First-principles data

DFT-PBEsol predicts that Zr2FeIr2CoAl2 in P-4m2 (+1% uniaxial strain along [001]) has an electronic density of states near the Fermi level (within about 0.2 eV) of 0.322 states/eV per atom, a spin polarization P close to the Fermi level of -6.34 %, a maximum local spin moment of 0.949 μ_B, an energy relative to the unstrained structure of 0.645 meV/atom and a uniaxial stress (+ tensile, − compressive) of 1.546 GPa.
PBEsol+DMFT predicts that PtFe15 in Pm-3m, #221 has a largest long-lived d-shell local moment in the paramagnetic state of 1.953 μ_B and a largest instantaneous d-shell magnetic moment of 2.429 μ_B.
DFT (r2SCAN) predicts that Ru3CoCu6Al2 in Cm, #8 (uniaxial strain ∥ [010]: +4.5%, transverse dimensions constant) has a magnetization M of 0.24 μB/atom.
PET-OMat-S (machine-learned potential) predicts that KNa4I5 in Immm, #71 has a volume per atom of 37.2 Å³/atom.
r2SCAN+D3(BJ) gives VCl3 in C2/c, #15 (external pressure of 2 GPa) a magnetization M of 0.50 μB/atom.
MACE-MPA-0 (machine-learned potential) gives CsNa2As in Pmmn, #59 a lowest optical phonon frequency at Γ (imaginary shown as negative) of 38.51 cm-1.
TASK predicts that Ba3CaS4 in P4/mmm, #123 (lattice fixed to that of Ba3CaSe4) has a theoretical lowest direct bandgap of 3.792 eV.
DFT-PBEsol gives Sn2GePb in P-6m2, #187 an electronic density of states near the Fermi level (within about 0.2 eV) of 0.204 states/eV per atom.
PBE0-1/3 predicts that SrHOI in C2/m, #12 (lattice fixed to that of SrHOBr) has a theoretical energy band gap of 6.87 eV.
DFT (r2SCAN) gives Pd3Se4 in C2/m, #12 (uniaxial strain ∥ [100]: -0.5%) a unit-cell parameter a of 12.79 Å, a cell parameter along the b axis of 3.841 Å, a lattice parameter c of 6.401 Å, a density ρ of 7.655 g/cc, a mean nearest-neighbour (NN) spacing of 2.548 Å and a minimum first-shell distance around Pd of 2.531 Å.
Stillinger-Weber (force field) gives Hg4Zn2S3Te3 in P3m1 a volume per atom of 27.4 Å³/atom.
OFR2 gives V2CSb in P63/mmc (on the lattice of Ti2CSb) an electronic density of states near the Fermi level (within about 0.2 eV) of 0.923 states/eV per atom.
GFN1-xTB (tight binding) predicts that 413 MAX phase Ti4AlN3 ((10-10) biaxial strain, ε = +3%) has a volume per atom of 10.6 Å³/atom. In experiments on unstrained Ti4AlN3 (P63/mmc), the volume is 11.33 Å³/atom (diffraction).
DFT (r2SCAN) gives NiAuPd3Al in P-6m2, #187 (lattice fixed to that of NiAuPd3In) a theoretical energy band gap of 0.00 eV.
PBEsol+DMFT gives CrFe4Rh in F-43m, #216 ((001) biaxial strain, ε = +2.25%) a largest long-lived d-shell local moment in the paramagnetic state of 1.938 μ_B, a largest instantaneous d-shell magnetic moment of 2.885 μ_B and a mass enhancement m*/m of 3.165.
vdW-DF3-opt2 predicts that ZrPd8 in I4/mmm, #139 has an electronic density of states near the Fermi level (within about 0.2 eV) of 0.954 states/eV per atom.
r2SCAN+D3(BJ) gives BiSb3S3 in R-3m (+2% biaxial strain in the (0001) plane) an electronic density of states near the Fermi level (within about 0.4 eV) of 0.095 states/eV per atom, an energy relative to the unstrained structure of 6.012 meV/atom and an average of the two in-plane principal stresses (tension taken as positive) of 1.760 GPa.
rVV10 predicts that Lu2CCl2 in P-3m1, #164 (lattice fixed to that of Sc2CCl2) has a hole conductivity effective mass (directional harmonic mean) of 0.903 m_0, a shear modulus (VRH average) of 42.95 GPa, a Young's modulus (Voigt–Reuss–Hill average) of 111.3 GPa, an elastic stiffness constant C11 of 208.0 GPa and an elastic stiffness constant C12 of 67.28 GPa.
r2SCAN0 predicts that KGdSeS in P2/m has a magnetization M of 1.75 μB/atom.
DFT (r2SCAN) predicts that ZnCu2SiTe3S in Pc, #7 has a photon energy at which the absorption coefficient reaches 10 μm⁻¹ of 2.186 eV, a reflectance at 589 nm of 32.60 %, a n at 589 nm of 3.622, an imaginary part of the refractive index at 589 nm of 0.368, a n at 193 nm of 1.800 and an imaginary part of the refractive index at 193 nm of 2.161.
PET-MAD-S 1.6 (machine-learned potential) predicts that TiNbSn2As2 in P4mm (+1.5% biaxial strain in the (001) plane) has an energy relative to the unstrained structure of 7.653 meV/atom and an average of the two in-plane principal stresses (tension taken as positive) of 3.943 GPa.
HSEsol predicts that HfZr3Pb2As2 in P3m1, #156 (lattice fixed to that of HfZr3Sb2As2) has an electronic density of states near the Fermi level (within about 0.2 eV) of 0.673 states/eV per atom.
SCAN predicts that α-MnSO4 has a magnetization M of 0.83 μB/atom.
DFT (r2SCAN) gives HfRh5 in Cmmm, #65 (external pressure of 4 GPa) an electronic density of states near the Fermi level (within about 0.2 eV) of 1.040 states/eV per atom.
DFT (r2SCAN) predicts that Pb3MgS4 in P4/mmm (+2% biaxial strain in the (001) plane) has a volume per atom of 25.7 Å³/atom.
DFT (r2SCAN) gives Ti2Ta2Ru2Co3Ni3 in P1, #1 a density ρ of 10.77 g/cc, a mean nearest-neighbour (NN) spacing of 2.446 Å, a unit-cell parameter a of 4.721 Å, a cell parameter along the b axis of 4.725 Å and a lattice parameter c of 8.518 Å.
SOGGA11 predicts that BeHgGe2As4 in Ama2 (remark: doubtful: it includes the strain energy of another functional's geometry) has a ΔE relative to the I-42m configuration of -0.129 meV/atom.
PET-OMAD-S (machine-learned potential) gives CaScAgTe3 in Cmcm, #63 an enthalpy of formation of -1.05 eV/atom.
PET-OMat-S (machine-learned potential) gives MgCd6ZnS8 in P-42m, #111 (external pressure of 4 GPa) a volume per atom of 23.4 Å³/atom.
DFT (r2SCAN) predicts that K4Au4SnGe in C2, #5 (lattice fixed to that of K4Au4SnPb) has an electronic density of states near the Fermi level (within about 0.2 eV) of 0.241 states/eV per atom.
hybrid DFT (HSE06) gives TaNb2MoCo8 in P3m1 (at 2.5 GPa) a magnetization M of 1.60 μB/atom.
DFT (r2SCAN) gives HfTiCo2Ge4 in P4mm, #99 a volume per atom of 15.0 Å³/atom.